Computed values

Al4TeSeS2 (No. 6) was studied in DFT-LDA (remark: without LO-TO splitting), where its ω_max(Γ) equals 470 cm⁻¹.

Within DFT (PBEsol), a 2D form of ordered Hf0.75Ti0.25S2 (fixed Hf3TiSe8 cell) is found to have an average nearest-neighbor distance ⟨d_NN⟩ of 2.502 angstrom, a thickness between the outermost atoms of 2.852 angstrom and an average S-site bond length (3 nearest neighbors) of 2.525 angstrom.

CaZnO2 (No. 156) was studied in rigid-ion Morse (force field), where its atomic volume equals 15.0 Å3/atom.

Within DFT (PBE), SrTiO3 (strontium titanate) (No. 38) (+1% isotropic strain within the (010) plane) (remark: without LO-TO splitting) is found to have an ω_max(Γ) of 549 cm⁻¹. Experiment gives unstrained SrTiO3 (cubic perovskite, Pm-3m) a highest zone-centre phonon of 546 cm⁻¹ (earlier experimental reports).

Within PET-OMat-S (machine-learned potential), HfNb2MoN4 (No. 10) (remark: without LO-TO splitting) is found to have an ω_max(Γ) of 559 cm⁻¹.

Pb2SnTiO6 (R3m) was studied in MACE-MPA-0 (machine-learned potential), where its lowest optical phonon frequency at Γ (imaginary shown as negative) equals -99.09 cm⁻¹.

CdHgZn2S4 (No. 156) was studied in r2SCAN meta-GGA, where its computed E_g equals 1.18 eV.

Within revPBE, Zn2SbI (No. 187) (pressurized to 0.5 GPa) is found to have an atomic volume of 26.7 Å3/atom.

Rh3Pt (Imm2) was studied in revTPSS, where its DOS near E_F (about ±0.2 eV) equals 1.841 states/eV per atom and its average v_F equals 3.107 10⁵ m/s.

LiCrIrO4 (P4322) was studied in PBE+U, where its lattice parameter a equals 6.014 angstrom and its c-axis lattice parameter equals 8.310 angstrom.

Within DFT-LDA, B2 cobalt aluminide (No. 221) (+1% isotropic strain within the (001) plane) is found to have a computed E_g of 0.00 eV. In experiments on unstrained CoAl (Pm-3m), the band gap is 0 eV (metallic, no gap).

Ge2N2O (Cmc21) (+3% biaxial strain in the (001) plane, other dimensions held) was studied in DFT (PBE) (remark: doubtful), where its harmonic mean of the directional hole effective masses equals 2.681 m_0 and its strain-induced change in total energy equals 15.49 meV atom⁻¹.

TaVO4 (No. 14) was studied in DFT (PBE), where its net spin moment equals 0.33 μ_B/atom.

Within r2SCAN meta-GGA, SnBiSbSe4 (No. 160) is found to have an E_f of -0.11 eV per atom.

Within SCAN, SnSi2C3 (No. 119) (-2.4% isotropic strain within the (001) plane) is found to have an atomic volume of 11.7 Å3/atom.

Within DFT (PBE), Sr2RuNbO6 (No. 123) (+1% isotropic strain within the (001) plane) is found to have a DOS near E_F (about ±0.2 eV) of 0.251 states/eV per atom, a largest single-site spin moment (m_max) of 0.906 Bohr magnetons, a strain-induced change in total energy of 2.766 meV atom⁻¹ and a half-trace of the in-plane stress tensor (compression negative) of 3.684 GPa.

TaNbC2 (P-6) (at 5 GPa) was studied in RPBE, where its atomic volume equals 12.1 Å3/atom.

KTiPCl (No. 160) (-1.5% [0001] uniaxial strain) was studied in DFT (PBEsol), where its atomic volume equals 21.6 Å3/atom.

GeSi3O8 (P-4) (+1.5% biaxial strain in the (001) plane) was studied in PW91, where its strain-induced change in total energy equals 0.829 meV atom⁻¹ and its half-trace of the in-plane stress tensor (compression negative) equals 0.613 GPa.

Cs2Ge2Cl3Br3 (No. 115) was studied in PBEsol+D3, where its harmonic mean of the directional hole effective masses equals 0.040 m_0.

Within SevenNet-l3i5+D3(BJ) (machine-learned potential), 3R-MoSSe (+1% [11-20] uniaxial strain) (remark: without LO-TO splitting) is found to have an ω_max(Γ) of 415 cm⁻¹. As measured, MoSSe (Janus 2H-type monolayer, P3m1) has a highest zone-centre phonon of 444 cm⁻¹ (monolayer, 10 K, Raman).

TaNbCN (P63mc) (-1.6% biaxial strain in the (0001) plane) was studied in DFT (PBEsol), where its lattice parameter a equals 3.051 angstrom, its c-axis lattice parameter equals 10.66 angstrom, its theoretical density equals 11.59 g/cm^3, its average nearest-neighbor distance ⟨d_NN⟩ equals 2.170 angstrom, its minimum first-shell distance around N equals 2.249 angstrom and its first-shell N bond distance (max.) equals 2.305 angstrom.

A 2D form of Pb3GeSSe2Te was studied in DFT (PBE) (remark: doubtful), where its electron band mass equals 0.15 m_0.

Within DFT (PBEsol), Mg2GeSiN4 (Pc) (+3.6% uniaxial strain along [100]) (remark: doubtful) is found to have a strain-induced change in total energy of 11.63 meV atom⁻¹.

Ga3PAs2 (Imm2) (-2.25% uniaxial strain along [001]) was studied in GFN1-xTB (tight binding), where its atomic volume equals 23.3 Å3/atom.

Within r2SCAN meta-GGA, Ti3WIrCu5 (No. 38) (pressurized to 8 GPa) is found to have a lattice parameter a of 4.334 angstrom, a cell length b of 4.316 angstrom, a c-axis lattice parameter of 14.10 angstrom, a theoretical density of 10.54 g/cm^3, an average nearest-neighbor distance ⟨d_NN⟩ of 2.541 angstrom and a minimum first-shell distance around Cu of 2.466 angstrom.

Within SevenNet-0 (machine-learned potential), V2TaMoO8 (No. 65) is found to have a lowest optical phonon frequency at Γ (imaginary shown as negative) of -434.3 cm⁻¹.

Within DFT (PBEsol), a sheet of SnGeSSe is found to have a harmonic mean of the directional hole effective masses of 0.196 m_0.

MnAlO3 (No. 2) (+1.2% isotropic strain within the (001) plane) was studied in MACE-MPA-0 (machine-learned potential), where its strain-induced change in total energy equals 3.142 meV atom⁻¹ and its half-trace of the in-plane stress tensor (compression negative) equals 4.245 GPa.

Within MACE-MPA-0 (machine-learned potential), AlSc3O6 (Cm) is found to have an E_f of -3.45 eV per atom.

Within optB86b-vdW, TiMo4Cr3N8 (No. 156) (pressurized to 4 GPa) is found to have a computed E_g of 0.00 eV.

Be2ZnF6 (No. 21) (+2.4% isotropic strain within the (001) plane) was studied in DFT (PBEsol), where its electron band mass equals 0.79 m_0.